Computed values

According to r2SCAN, Ru4Al3B2 [P4/mmm, #123] has a formation energy of -0.64 eV per atom.
According to r2SCAN, PrRhO3 [Pnma, #62] has a formation energy of -2.32 eV per atom. When it is measured, the formation enthalpy is -1176 kJ/mol (extrapolated from measurements at 875 to 1,325 K, at 298 K, from a solid-state electrochemical cell).